First-principles data

orthorhombic TaVCo [Amm2, #38] by r²SCAN => density 11.68 g/cm^3, E_compound − E_competing phases 29 meV/atom, cohesive energy per atom 5.95 eV per atom, DOS at EF 0.87 per eV per atom
monoclinic La2Be2O5 (lanthanum beryllate) [C2/c, #15], (11-2) face by r²SCAN => ionization potential 5.6 eV
α-germanium telluride by vdW-DF3-opt2 => volume 27 Å3/atom [experiment: GeTe (Fm-3m): volume = 27.16 Å³/atom (diffraction)]
monoclinic LiAl5Te8 [C2, #5] by r²SCAN+rVV10 => density 4.46 g/cm^3, E_compound − E_competing phases 4 meV/atom, cohesive energy per atom 3.49 eV per atom
orthorhombic Mg2Pt5 [Ibam, #72], (130) face by PET-MAD, on structures that it relaxed and DFT didn't (remark: on (130), with the saddle 0.40 eV below the gas) => activation energy for dissociative chemisorption of H2O(g) (ML potential energies and geometries) 0.00 eV
trigonal CsScTe2 [P-3m1, #164] by r²SCAN+rVV10 => formation energy -1.5 eV per atom
orthorhombic LaYSiO4Te [Pbcm, #57] by HSE => calculated energy band gap 3.0 eV
Sn2SiS4 [P21/c] by r²SCAN+rVV10 => net magnetic moment μ 0.0 μ_B/atom
tetragonal Zr2VMnGe2 [P-4m2, #115], (110) face by r²SCAN => E_surf 1.7 J/m²
tetragonal V5NiRh2 [P-4m2, #115], (001) face by r²SCAN => E_surf 2.8 J/m²
monoclinic LaSiTe3 [P2_1/c, #14] by r²SCAN+rVV10 => incompressibility 39 GPa
monoclinic Ta3GaSi5 [C2, #5], (201) face by r²SCAN => E_surf 2.1 J/m²
triclinic AsP3S6 [P-1, #2], (010) face, against: water by r²SCAN+rVV10 => IE (semilocal DFT) 6.07 eV, semilocal EA 3.81 eV
tetragonal Ti2CN [P4/nmm, #129] by r²SCAN => volume 10 Å3/atom
tetragonal Ti6Re2Os3Hg5 [P4/mmm, #123], (001) face by r²SCAN+rVV10 => E_surf 0.5 J/m²
cubic BaPdSe [P2_13, #198] by r²SCAN => volume 27 Å3/atom
trigonal AlSi3C3N [P3m1, #156], Zn substitutional on Al by the study of a defect (r²SCAN, against HSE06's band edges, with one trapped carrier's self-interaction removed) => energy of formation of the defect with the Fermi energy at the gap centre, in the growth limit that favours it 0.93 eV
monoclinic SrCaSiO4 (calcium strontium orthosilicate) [P2_1/c, #14] by r²SCAN => density 4.03 g/cm^3, E_compound − E_competing phases 11 meV/atom, cohesive energy per atom 6.13 eV per atom [experiment: SrCaSiO4 (α'L, Pna21): density = 3.946 g/cm³ (X-ray density)]
PbFe7(SO4)8(OH)7·H2O [P1], elements: metals by r²SCAN+U+rVV10 => minimum site-exchange energy of two unlike atoms 0.46 eV
WNiPt [C2/c] by r²SCAN => density 17.62 g/cm^3, E_compound − E_competing phases 15 meV/atom, cohesive energy per atom 6.30 eV per atom, DOS at EF 0.58 per eV per atom
orthorhombic Lu2Ti2O5Se2 [Cmmm, #65] by r²SCAN => density 6.02 g/cm^3, E_compound − E_competing phases 23 meV/atom, cohesive energy per atom 6.43 eV per atom
BeF2 [R-3m] by r²SCAN+rVV10 => formation energy -3.5 eV per atom [experiment: BeF2 (alpha): formation enthalpy = -1026.8 kJ/mol, or -3.5472 eV/atom]
trigonal LiTa2S4 [P-3m1, #164], no spin by r²SCAN+rVV10 => density 6.87 g/cm^3, cohesive energy per atom 5.74 eV per atom, DOS at EF 0.335 per eV per atom
orthorhombic ordered Ga1.5Al0.5O3 [Pna2_1, #33] by r²SCAN+rVV10 => incompressibility 208 GPa
InAlSb2 [I-42d] by HSE06+D3 => volume 31 Å3/atom
orthorhombic Rb15Ag8Tb8CuCl48 [Fmm2, #42] by GGA-PBEsol => formation energy -1.8 eV per atom
Hf4Zr2PbSnB10 [P3m1] by r²SCAN => net magnetic moment μ 0.0 μ_B/atom
tetragonal Zn7AlGe7SbAs16 [P-4, #81], no spin by HSE => calculated energy band gap 0.0 eV
ZrTi5N4 [C2/m], (100) surface by r²SCAN (remark: on the Ti2N side of (100), next to Ti) => r2SCAN dissociative adsorption energy of H2O (adjacent fragments) -2.85 eV
monoclinic La3Si2O [C2/c, #15] by r²SCAN => net magnetic moment μ 0.0 μ_B/atom
Ti4Os5Ge [P21/m], (100) surface by r²SCAN => E_surf 3.1 J/m²
triclinic Ga(OH)2F [P-1, #2] by HSE => calculated smallest direct gap 5.94 eV